Computed values

Crystal; Symmetry; System; Method; Remark; Result; experiment
ZnBi; #61; -; PET-OMAD-S (machine-learned potential); -; average volume per atom 26 Å^3/atom; ZnBi (P63mc): volume 33.44 Å³/atom (diffraction)
ordered Cd0.5Zn0.5SiO3; #146; neutral point defect Cd_Zn, 40-atom simulation cell, with respect to the elemental phases; DFT-PBEsol; -; E_f 0.8 eV; -
NbWMo2S8; #156; -; DFT (LDA); doubtful; DOS within ~0.4 eV of EF 0.188 states/eV per atom; -
Hf2RuNi (110); #123; film 9.1 angstroms in thickness; DFT-PBE; -; "mean nearest-neighbor separation 2.639 Å; slab thickness between the outermost nuclei 6.946 Å; minimum distance between any two atoms 2.590 Å"; -
marcasite-type cobalt ditelluride; -; -; LAK; -; "DOS within ~0.4 eV of EF 0.287 states/eV per atom; spin polarization ratio near the Fermi energy 91.93 %; max. atomic spin moment ms 1.344 μB"; -
rock salt zirconium nitride; #225; neutral point defect Va_N, supercell size: 32 atoms, chemical potential limit: Zr-rich; PET-OMAD-S (machine-learned potential); -; E_f -0.7 eV; -
EuAl4; #139; -; DFT-PBE; -; max. atomic spin moment ms 6.542 μB; -
NaSbTe2 (11-20); #156; film 15.6 angstroms in thickness; HSE06@PBE; doubtful: the cells may differ in a second way, such as a distortion that only some of them made, so their differences needn't come from the stated change; calculated smallest valence-to-conduction band gap at the same k-point 1.434 eV; bulk NaSbTe2 (alloy, Fm-3m): band gap 0.47 eV
Y3Sc2Al2N7; #160; point defect O_N (site 2 of 7), 1/21 substitution; DFT-HSE06; -; "calculated largest gap near EF 1.065 eV; calculated electronic gap between occupied and empty levels 0.000 eV"; -
Ti8CN3; #65; -; PET-OMat-S (machine-learned potential); -; frequency of the lowest Γ-point optical mode (negative values denote imaginary frequencies) 161.5 cm-1; -
Ga3Te2Se; #8; 2D sheet, 1-layer; PBEsol+D3(BJ); -; calculated smallest valence-to-conduction band gap at the same k-point 1.570 eV; Ga3Te2Se (alloy, C2/m): band gap 1.78 eV (nanostructure, room-temperature photoluminescence)
CaC2-type LuC2; I4/mmm; -; DFT-r2SCAN; -; average volume per atom 13 Å^3/atom; -
Pt2GeSi; P21/m; (010) surface, 5.5 Å film; DFT-PBEsol; -; E_surf 1.5 J/m^2; -
TaWSi2C4; #156; -; DFT-r2SCAN; -; "unit cell dimension a 3.169 Å; unit-cell edge length c 10.98 Å"; -
Cd3Se2Te; #156; -; DFT-HSE06; -; "calculated largest gap near EF 0.930 eV; calculated electronic gap between occupied and empty levels 0.930 eV"; -
zinc blende cadmium selenide; #216; -; WC; -; calculated Eg 0.3 eV; band gap 1.7 eV (zincblende, 300 K)
ilmenite-type magnesium metagermanate; #148; point defect Ga_Mg, 1/8 substitution; DFT-PBE; -; "unit cell dimension a 5.043 Å; unit-cell edge length c 13.95 Å; average bond length at the dopant site (6 nearest neighbors) 2.108 Å; lattice volume change on a per-atom basis 1.470 %"; -
Ni6PGaSn; #174; -; DFT-PBEsol; -; average volume per atom 12 Å^3/atom; -
Ag10SbPS8; Cm; -; PBE+rVV10L; doubtful: it includes the strain energy of another functional's geometry; alloy formation enthalpy from the Cmc21 parent compounds Ag5SbS4 and Ag5PS4 2.757 meV per atom; -
Hf2Zr2CN3; Imm2; neutral N vacancy (site 1 of 3), 32-atom cell, from the pure elements; DFT-PBEsol; -; E_f 3.9 eV; -
Ge2N2O; Cmc21; (010) surface, 5.8 Å film; DFT-PBEsol; -; EA 4.8 eV; -
Al6As3PSb2; C2; -; DFT-PBEsol; -; "calculated Vickers hardness (empirical relation) 5.371 GPa; longitudinal wave speed cL in a polycrystal 5.530 km/s; speed of sound (shear waves, polycrystal) 3.084 km/s; Debye temperature from elastic wave velocities 352.1 K"; -
1T-HfSe2; P-3m1; Bi substituting for Se, 1 in 18; r2SCAN+rVV10; doubtful: it includes the strain energy of another functional's geometry; substitution energy E_sub 3.2 eV; -
La2Y2Lu2O9; #156; neutral point defect Va_O (next to 1 Lu and 3 Y), 45 atoms per supercell; DFT-PBE; -; "avg. 1NN radial relaxation around the defect (+ outward, − inward) 0.008 Å; maximum atomic displacement in the host lattice 0.073 Å"; -
LaRu2Si2; #139; point defect Ni_Si, 1/10 substitution; DFT-PBE; -; DOS within ~0.4 eV of EF 0.598 states/eV per atom; -
kotulskite (palladium monotelluride); -; -; WC; doubtful: it includes the strain energy of another functional's geometry; ΔEf -0.3 eV/atom; formation enthalpy -37.7 kJ/mol (kotulskite, 298.15 K)
ordered Hf0.5Zr0.5O2; #88; neutral point defect Va_O, 24 atoms per supercell; r2SCAN+rVV10; -; "calculated largest gap near EF 2.806 eV; calculated electronic gap between occupied and empty levels 1.276 eV"; -
ordered Hf0.5Zr0.5S1.5Se0.5; #6; -; PET-MAD-S 1.6+D3(BJ) (machine-learned potential); -; ΔEf -1.8 eV/atom; -
NaTaN2; #166; -; DFT-PBEsol; -; ΔEf -1.0 eV/atom; -
beta-GaSe; P63/mmc; sheet, 1 layer; HSE06@PBE; -; calculated Eg 2.8 eV; GaSe (P63/mmc): band gap 3.5 eV (film, doped, 1 layer, 77 K, scanning tunnelling spectroscopy)
ScAlN2; R-3m; neutral N vacancy (next to 6 Sc), 32-atom cell, from the pure elements; DFT-PBEsol; doubtful: it includes the strain energy of another functional's geometry; E_f 4.4 eV; -
ordered SnSi1.5Ge0.5N4; #6; -; DFT-r2SCAN; -; electron band mass 0.35 m_0; -